Calculated properties

Compound, Space group, System, Functional, Remark, CBM depth below vacuum [eV], experiment
(112̄0)-oriented rhombohedral GaBP₂ surface, R3m, 3.5-Å-thick slab, HSE06@PBE, -, 3.78, -
AlAs (aluminum arsenide), -, "slab cut parallel to the (110) plane, with a thickness of about 12 Å", HSE06@PBE, -, 4.05, -
zinc-blende GaN, F-43m, "(110) surface, 7.9 Å film", DFT (PBEsol), -, 4.26, GaN (P63mc): electron affinity = 4.11 eV
(101̄1)-oriented trigonal Li₂SnN₂ surface, P3̄m1, 10.0-Å-thick slab, PBE+D3(BJ), -, 2.35, -
(112̄0)-oriented rhombohedral ScInN₂ surface, R3̄m, 9.8-Å-thick slab, DFT (PBE), -, 3.52, -
(112̄0)-oriented trigonal HgZnTe₂ surface, P3m1, 6.8-Å-thick slab, HSEsol, -, 3.80, -
Sc3InAlN5, I4mm, "(110) surface, 6.7 Å film", DFT (PBE), -, 2.64, -
(112̄0)-oriented rhombohedral Sn₂GeSi surface, R3m, "H-passivated thin film, t = 6.4 Å", HSE06 hybrid DFT, -, 3.18, -
InCl, Cmcm, "(001) surface, 13.4 Å film", r2SCAN meta-GGA, -, 3.19, -
PbSe, -, "(001) film, about 9 Å thick, with Sr for the outermost Pb", WC, -, 2.76, -
orthorhombic BN (boron nitride), Fmm2, "two-dimensional (2D) nanosheet, 1 ML", DFT-LDA, -, 1.57, "BN (cubic, F-43m): electron affinity = -0.3 eV"
Pb8Se5S3, -, sheet, DFT (PBE), doubtful, 4.59, -
orthorhombic SnO (tin monoxide), Pnma, "two-dimensional (2D) nanosheet, number of layers: 2", rVV10, -, 3.22, "SnO (P4/nmm): electron affinity = 3.8 eV (printed film about 4 nm thick, UPS)"
GeHfO₃, -, two-dimensional (2D) nanosheet, DFT (PBEsol), -, 2.94, -
(112̄0)-oriented rhombohedral HfSiC₂ surface, R3m, 8.2-Å-thick slab, DFT (PBE), -, 2.98, -
(100)-oriented monoclinic MgZn₄O₅ surface, C2/m, 4.3-Å-thick slab, DFT-LDA, -, 5.15, "Zn0.8Mg0.2O (P63mc): electron affinity = 3.7 eV (film, UPS and UV-vis Tauc gap)"